Formula	Symmetry	experimental value	Theory	Remark	Result
tungsten rhenium oxide WReO$_6$	P4/mmm, No. 123	-	PBEsol	doubtful: it includes the strain energy of another functional's geometry	E$_f$ -1.94 eV per atom
calcium zinc telluride CaZnTe$_2$	R$\bar{3}$m, No. 166	-	PBEsol	doubtful: the gap is so narrow that the bands may be inverted	effective mass of electrons 0.24 m₀
lithium tin nitride Li$_2$SnN$_2$	P$\bar{3}$m1, No. 164	-	PBEsol	-	mean atomic volume 10.0 Å^3/atom
zinc-blende scandium nitride	-	ScN (Fm-3m): highest zone-centre phonon 340.7 cm⁻¹ (film, spectroscopic ellipsometry)	PBEsol	without LO-TO splitting	highest phonon wavenumber at q = 0 (without LO–TO splitting) 502 cm-1